We ran LDA on a 2D slab of SiSSe (space group No. 156) (1-layer slab) (remark: doubtful) and found that its hole mass (harmonic mean over directions) is 0.383 m_e.
When a 2D slab of AlAgCl4 (space group No. 12) (1-layer slab) is calculated with PBE+D3, the hole mass (harmonic mean over directions) is 2.190 m_e.
We ran mBJ on ZrAl2O5 (space group No. 63) and found that its hole mass (harmonic mean over directions) is 1.481 m_e.
We ran PBE on SnGeSi2O8 (space group C2) (remark: doubtful) and found that its hole mass (harmonic mean over directions) is 3.863 m_e.
We ran PBEsol on Al4Ga2As3Sb3 (space group No. 6) and found that its hole mass (harmonic mean over directions) is 0.126 m_e, its shear modulus (Hill average) is 34.05 GPa, its Young's modulus (Hill average) is 86.00 GPa, its Poisson's ratio (Hill average) is 0.263, its Vickers hardness (empirical estimate) is 5.141 GPa and its longitudinal speed of sound in a polycrystal is 4.854 km/s.
When SnHf2SiO8 (space group No. 71) is calculated with SCAN, the hole mass (harmonic mean over directions) is 1.629 m_e.
We ran r2SCAN on orthorhombic GeS (space group Pnma) (remark: doubtful) and found that its hole mass (harmonic mean over directions) is 0.500 m_e. Measurements on it find a hole mass of 1.59 m_e (orthorhombic layered, along b, 77 K, ARPES).
When a 2D slab of MoWS2Te2 (space group No. 8) (1-layer slab) is calculated with rev-vdW-DF2, the hole mass (harmonic mean over directions) is 0.579 m_e.
When Ga3Al2AsSb4 (space group Imm2) is calculated with LDA (remark: doubtful: the gap is so narrow that the bands may be inverted), the hole mass (harmonic mean over directions) is 0.058 m_e.
When Li4SiCPN3 (space group No. 38) is calculated with PBE (remark: doubtful), the hole mass (harmonic mean over directions) is 0.927 m_e.
When Al2SnO4 (space group No. 40) is calculated with PBEsol, the hole mass (harmonic mean over directions) is 1.656 m_e.
We ran r2SCAN+D3(BJ) on a 2D slab of BiSbTe3 (space group No. 12) (1-layer slab) (remark: doubtful) and found that its hole mass (harmonic mean over directions) is 0.261 m_e.